Calculated properties

crystal & symmetry & case & theory & remark & result & observed \\
\hline
KInThCl$_{6}$ & P$\bar{6}$2c, hexagonal & - & r2SCAN+rVV10 & - & volume per atom 26 A^3/atom & - \\
Tm$_{2}$O$_{3}$ (thulium oxide) & R$\bar{3}$c, rhombohedral & temperature: 300 & r2SCAN & - & r2SCAN-BTE phonon thermal conductivity at 300 K, maximised over all directions 15.32 W/(m·K); mean κ$_{lat}$ at 300 K with no phonon–isotope scattering (r2SCAN phonon BTE) 15.01 W/(m·K); four-phonon scattering fraction for heat-carrying modes at 300 K from the Boltzmann transport equation with r2SCAN 4.0 %; thermal-conductivity-weighted median phonon mean free path at 300 K from r2SCAN BTE calculations 136.7 nm; a-axis lattice thermal conductivity at 300 K (r2SCAN, phonon BTE) 15.32 W/(m·K); b-axis lattice thermal conductivity at 300 K from the Boltzmann transport equation with r2SCAN 15.32 W/(m·K) & Tm2O3 (Ia-3): thermal conductivity = 9.64 W/(m K) (300 K) \\
Mg$_{4}$Pd$_{5}$Sn$_{4}$ & P$\bar{4}$3m, cubic & wavelength: 633, thickness: 10 & PBEsol, for the best-conducting or the mean polarisation & - & energy of the lowest-lying plasmon mode for the most conducting or the mean polarization 2.39 eV & - \\
KInSb$_{3}$P & Pnma, orthorhombic & temperature: 300, doping: 19 & r2SCAN & - & N$_{v}$*K* (n-type, 10¹⁹ cm⁻³, 300 K) 4.7; n-type PF_best/PF_worst at 300 K and the optimal doping for the best axis 10.3; N$_{v}$*K* (p-type, 10¹⁹ cm⁻³, 300 K) 2.3; peak σS² along the most favourable axis relative to σS² along the least favourable axis at equal p-type doping (300 K) 173.9 & - \\
WNiB$_{2}$ & C2/m, monoclinic & (100) face, no spin & r2SCAN & - & E$_{vac}$ − E$_{F}$ 5.0 eV & - \\
LiBiS$_{2}$ & I4$_{1}$/amd, tetragonal & (100) face & r2SCAN & - & ionization energy 5.1 eV & - \\
Rb$_{2}$KAg$_{9}$Au$_{6}$ & Pnma, orthorhombic & (100) face, another cut & r2SCAN & - & surface energy 0.6 J/m^2 & - \\
Dy$_{4}$Mg$_{2}$ZrSiO$_{12}$ & P$\bar{1}$, triclinic & - & r2SCAN & - & ρ$_{calc}$ 7.41 g cm⁻³; formation energy ΔE$_{cp}$ relative to the most competing phases 81 meV per atom & - \\
ScPd2Au & P4/mmm & - & r2SCAN+rVV10 & - & ρ$_{calc}$ 11.79 g cm⁻³; formation energy ΔE$_{cp}$ relative to the most competing phases -14 meV per atom; crystal binding energy relative to isolated atoms 5.10 eV atom⁻¹; electronic density of states at the Fermi level N(E$_{F}$) 0.18 per eV per atom & - \\
AlWSiON$_{3}$ & P3m1, trigonal & temperature: 300 & r2SCAN+rVV10 & - & κ$_{ph}$ ∥ c (300 K, BTE, r2SCAN) 5.43 W/(m·K) & - \\
Y2NiB10 & Pbam & - & r2SCAN & - & formation energy from the elements -0.6 eV atom⁻¹ & - \\
Zr$_{3}$Al & Pm$\bar{3}$n, cubic & - & r2SCAN & the magnetic order is undecided & magnetic moment 0.1 μB/atom & - \\
zircon-type hafnium silicate & - & - & r2SCAN & - & ρ$_{calc}$ 6.95 g cm⁻³; formation energy ΔE$_{cp}$ relative to the most competing phases -40 meV per atom; crystal binding energy relative to isolated atoms 7.18 eV atom⁻¹ & density = 7 g/cm³ (hafnon, zircon type) \\
Co$_{2}$TeO$_{6}$ & P4$_{2}$/mnm, tetragonal & - & HSE06 & - & calculated E$_{gap}$ 2.9 eV & - \\
Ti$_{3}$Ta$_{3}$C$_{4}$N$_{2}$ & P$\bar{3}$m1, trigonal & (01$\bar{1}$4) face & r2SCAN & - & surface energy 1.6 J/m^2 & - \\
CdIn$_{3}$SnP$_{5}$ & C222$_{1}$, orthorhombic & (501) face & r2SCAN+rVV10 & - & surface energy 0.9 J/m^2 & - \\